Cs2Ga2As2O (space group C2/m) | r2SCAN+rVV10 | phonon free energy F_ph(50 K) 29 meV per atom | phonon free energy F_ph(100 K) 23 meV per atom | phonon free energy F_ph(200 K) 0.0 meV per atom | phonon free energy F_ph(298 K) -35 meV per atom | phonon free energy F_ph(600 K) -183 meV per atom | phonon free energy F_ph(1000 K) -439 meV per atom
Ba2CaMoO6 (space group Fm-3m), holes | HSE06 + spin-orbit coupling | Seebeck coefficient S at T = 900 K and doping concentration 1e+18 cm⁻³ 854 uV/K | Seebeck coefficient S at T = 900 K and doping concentration 1e+19 cm⁻³ 655 uV/K | Seebeck coefficient S at T = 900 K and doping concentration 1e+20 cm⁻³ 457 uV/K | Seebeck coefficient S at T = 900 K and doping concentration 1e+21 cm⁻³ 258 uV/K
chalcopyrite copper aluminium diselenide | r2SCAN meta-GGA | average total dielectric constant (electronic + ionic) 8.9 | average polar optical phonon energy ħω_po 41 meV | average phonon energy 23 meV; vs expt.: static permittivity = 8.28 (in the basal plane, polarised infrared reflectivity)
ZnS2O7 (space group P-1) | HSE06 hybrid DFT | ε_∞ 2.40 | real part of the refractive index 1.55 | double refraction 0.028 | reflectivity below the band gap 0.047 | electronic polarizability α_e 10.1 Å³ per formula unit
In2AsP (space group I-42d) | r2SCAN+rVV10 and r2SCAN | k²_max (thickness-shear mode) 0.0 % | maximum effective transverse piezoelectric stress constant of a clamped thin film 0.02 C m⁻² | max. energy harvesting FoM 0 GPa
VMo2S4 (space group C2/m) | r2SCAN meta-GGA (remark: has imaginary modes; may be too low, without LO-TO splitting) | max. phonon frequency 429 cm-1
CABB (space group Fm-3m) | HSE06 hybrid DFT | ε_∞ 4.36 | real part of the refractive index 2.09 | double refraction 0.000 | reflectivity below the band gap 0.124 | electronic polarizability α_e 44.7 Å³ per formula unit
BiRuTe (space group P21/c), absolute temperature 600 K | r2SCAN meta-GGA | median phonon mean free path for heat conduction 58 nm | v_median of heat-carrying phonons 2.3 km s⁻¹ | median τ_ph (heat carriers) 22 ps